Calculated properties

DFT-HSE06 gives a (100) slab of Pb4SnSSe4 (I4/m, #87) (thickness t = 14.3 Å) an ionization energy of 4.60 eV.

r2SCAN+SOC predicts that a Ta substitutional on Nb (TaNb) in Nb2MoNi (P4/mmm, #123) (substitution level 1/16) (remark: doubtful: it includes the strain energy of another functional's geometry) has a substitution energy of -0.33 eV.

DFT-HSE06 gives Hf2Zr4FeSn2 (Amm2, #38) a volume of 21.1 Å³/atom.

MACE-MPA-0 (machine-learned potential) gives a neutral W vacancy (VW) in B2 W0.5Mo0.5 (Pm-3m, #221) (32-atom host supercell, W-rich regime) a formation energy of 3.04 eV.

DFT-r2SCAN gives an As substitutional on Si (AsSi) (site 3 of 3) in Y2Ir3PtSi4 (C222, #21) (substitution level 1/12) a substitution energy of 0.80 eV.

PBEsol+DMFT gives a (100) slab of Mn2CoAl2B2 (Cmmm, #65) (thickness t = 5.7 Å) a largest lasting moment of a d shell in the paramagnet of 2.666 μB and a largest instantaneous moment of a d shell of 3.050 μB.

DFT-r2SCAN predicts that La4Au3Cu (Pmm2, #25) has a density of states within about 0.4 eV of the Fermi level of 0.800 states/eV per atom.

DFT-PBEsol predicts that LaScAgGa (F-43m, #216) has a bulk modulus of 70 GPa.

DFT-r2SCAN predicts that a (0001) slab of PdCu3 (P63/mmc, #194) (thickness t = 8.4 Å) (remark: doubtful) has a density of states within about 0.2 eV of the Fermi level of 0.334 states/eV per atom.

DFT-PBEsol gives the (100) surface of Ba5SSe4 (Immm) (9.2 Å film) a calculated band gap of 1.88 eV.

AM05 predicts that MgVO3 (Cmcm, #63) has a largest spin moment on one atom of 0.984 μB.

DFT-r2SCAN gives HfTi7Al2N6 (P3m1) a lattice constant a of 3.007 Å and a lattice constant c of 23.60 Å.

DFT-HSE06 gives Pb substituting for In (site 1 of 2) in Ag2In2SiSe6 (Cc) (1 in 8) a calculated widest gap near the Fermi level of 0.688 eV, a calculated gap between filled and empty levels of 0.412 eV, a net spin moment of the cell of 1 μB and a largest spin moment on one atom of 0.215 μB. In experiments on undoped Ag2In2SiSe6 (Cc), the band gap is 1.76 eV (100 K, optical absorption edge).

DFT-PBEsol gives a neutral B vacancy (site 1 of 3) in AlB3P4 (R3m) (32-atom cell) a density of states within about 0.4 eV of the Fermi level of 0.200 states/eV per atom.

DFT-HSE06 predicts that ordered PbSe0.75Te0.25 (P21/m, #11) has a calculated band gap of 0.88 eV.

MACE-MPA-0 (machine-learned potential) gives HfZn8 (I4/mmm, #139) a bulk modulus of 89 GPa.